r2SCAN predicts that ordered In₀.₂Ga₀.₄Al₀.₄Sb₀.₄As₀.₆ (Cm) (remark: doubtful: it includes the strain energy of another functional's geometry) has a formation enthalpy of -0.37 eV/atom. PBEsol gives the Oᵢ (q = 0) defect in ordered W₀.₁₂₅Mo₀.₈₇₅N (Cm) (32-atom cell, from the pure elements) a ΔEf of 1.61 eV. r2SCAN gives the V_Mg (q = 0) defect (site 1 of 2) in MgZn₂Te₃ (magnesium zinc telluride) (Cm) (36-atom cell) an average outward displacement of the defect's nearest neighbors of -0.218 Å and a largest displacement of a host atom of 0.251 Å. PBEsol gives a (001) slab of diiron silicide (I4/mmm) (17.6 Å film) a ⟨dNN⟩ of 2.363 Å, a slab thickness between the outermost nuclei of 16.12 Å and a separation of the closest pair of atoms of 2.349 Å. PBEsol predicts that ordered InSb₀.₂₅P₀.₇₅ (P4̄3m) has a theoretical energy of the lowest unoccupied state relative to the highest occupied state of 0.000 eV. PBE predicts that a (110) slab of Rh-Pt-Pb compound RhPtPb₄ (Cmme) (5.1 Å film) has a surface energy γ of 0.51 J m⁻². r2SCAN gives ordered Si₀.₈₇₅Ge₀.₁₂₅ (P4̄3m) a shear modulus (VRH average) of 66.81 GPa, a Young's modulus E in the Hill approximation of 161.9 GPa, an enthalpy of mixing ΔH_mix with respect to pure Fd3̄m silicon and Fd3̄m germanium of 6.407 meV atom⁻¹, a Poisson's ratio (Hill) of 0.212, a Vickers hardness HV from an empirical formula of 10.09 GPa and a longitudinal wave speed cL in a polycrystal of 8.191 km/s. HSE06 gives the Zr_Hf (q = 0) defect in ordered Hf₀.₅Zr₀.₅O₂ (I4₁/a) (24-atom cell) a theoretical widest DOS gap near the Fermi level EF of 5.903 eV and a theoretical energy of the lowest unoccupied state relative to the highest occupied state of 5.903 eV. r2SCAN gives the Au-Mg compound AuMg₃ (P6₃/mmc) a density of states within about 0.4 eV of the Fermi energy of 0.304 states/eV per atom. PBE+D3(BJ) gives the V_Sn (q = 0) defect in Pb₂SnI₆ (lead tin iodide) (P3̄m1) (36-atom cell, from the pure elements) a ΔEf of 2.46 eV. MACE-MPA-0 (machine-learned potential) predicts that the In_Pb defect in α-plumbous fluoride (1 in 8) has a ΔE_sub of 1.08 eV. Experiment gives InSe (layered, R3m) an electron affinity of 4.45 eV (few layers). PBEsol+D3(BJ) predicts that a freestanding sheet of β-indium(II) selenide (P6₃/mmc) (2 layers) has a CBM depth below vacuum of 4.69 eV. r2SCAN gives a (010) slab of ordered AlAs₀.₇₅Sb₀.₂₅ (Cm) (6.2 Å film) a CBM depth below vacuum of 4.97 eV. In experiments on La2O3 (P-3m1), the formation enthalpy is -1794.1 kJ/mol (298 K). TPSS predicts that hexagonal La2O3 (P-3m1) has a formation enthalpy of -3.47 eV/atom. LAK gives the Zr_Hf (q = 0) defect in ordered Hf₀.₅Zr₀.₅N (P3̄m1) (32-atom cell) a density of states within about 0.4 eV of the Fermi energy of 0.237 states/eV per atom. PBEsol predicts that LuOs₂Si₂ (lutetium osmium silicide) (I4/mmm) has a formation enthalpy of -0.67 eV/atom. PBE predicts that a (010) slab of ordered CdSe₀.₄Te₀.₆ (Cm) (6.9 Å film) has a surface energy γ of 0.24 J m⁻². PBE+D3(BJ) predicts that a sheet of 2H-WSSe (P63mc) (3 layers) (remark: doubtful) has an ionization potential (IP) of 3.70 eV. PBE gives the Al_Zn defect (site 3 of 3) in MgCd₂Zn₃O₆ (magnesium cadmium zinc oxide) (P3m1) (16.7% Al) a theoretical energy of the lowest unoccupied state relative to the highest occupied state of 0.000 eV. As measured, GeO2 (P42/mnm) has a band gap of 4.68 eV (rutile). GLLB-SC predicts that argutite (germanium(IV) oxide) has a theoretical bandgap of 3.33 eV. PBEsol predicts that the V_Fe (q = 0) defect in iron hemiboride (I4/mcm) (24-atom cell) has a density of states within about 0.4 eV of the Fermi energy of 0.878 states/eV per atom, an electron spin polarization in an energy window around EF of -6.86 %, a net magnetic moment of the simulation cell (spin only) of 23.77 μ_B and a maximum local spin moment of 1.986 μ_B. HSE06@PBE predicts that Ga₄N₃Cl₃ (Cm) has a theoretical bandgap of 3.15 eV. PBE+D3(BJ) predicts that MnBiInTe₄ (manganese bismuth indium telluride) (R3m) has an average volume per atom of 29.2 Å^3/atom. PBE predicts that a (110) slab of zincblende Si₀.₅Ge₀.₅ (5.9 Å film, hydrogen-capped) has a CBM depth below vacuum of 3.05 eV. LDA predicts that ordered Cd₀.₂₅Mg₀.₂₅Zn₀.₅O (Amm2) has a theoretical bandgap of 0.78 eV. Experiment gives Mg0.5Zn0.5O (alloy) a band gap of 4.5 eV (film, metastable solid solution). HSEsol predicts that ordered Mg₀.₅Zn₀.₅O (R3̄m) (under -1.6% of biaxial strain in the (0001) plane ({111} on the underlying cubic axes)) has a theoretical widest DOS gap near the Fermi level EF of 4.181 eV and a theoretical energy of the lowest unoccupied state relative to the highest occupied state of 4.181 eV. PBEsol predicts that a (112̄0) slab of InAl₂As₃ (indium aluminum arsenide) (P3m1) (8.2 Å film) has a theoretical direct gap Eg,dir of 1.376 eV. SevenNet-l3i5 (machine-learned potential) gives the Sn_Zn (q = 0) defect in a sheet of Sn₂ZnO₃ (tin zinc oxide) (36-atom cell, from the pure elements) (remark: doubtful: it relaxed to a cell whose proportions differ from the given one's by over 8%) a ΔEf of -0.14 eV. SevenNet-0 (machine-learned potential) predicts that B₄N₂PAs (P3m1) (remark: doubtful: it relaxed to a cell whose proportions differ from the given one's by over 8%) has an elastic stiffness c44 of 90.53 GPa, a Poisson's ratio (Hill) of 0.365, a Vickers hardness HV from an empirical formula of 14.40 GPa, a longitudinal wave speed cL in a polycrystal of 10.46 km/s, a polycrystalline transverse sound velocity of 4.829 km/s and a θD from elastic constants of 779.0 K. PBEsol gives a (001) slab of B20 manganese silicide (9.0 Å film) a WF of 4.36 eV. PBE predicts that the (11-20) surface of MoP (P-6m2) (4.8 Å film) (remark: doubtful) has a density of states within about 0.2 eV of the Fermi energy of 0.399 states/eV per atom. HSE06@PBE gives a neutral P-on-As antisite in Ga2Al2P3As (Amm2) (32-atom cell) a theoretical widest DOS gap near the Fermi level EF of 2.096 eV and a theoretical energy of the lowest unoccupied state relative to the highest occupied state of 2.096 eV.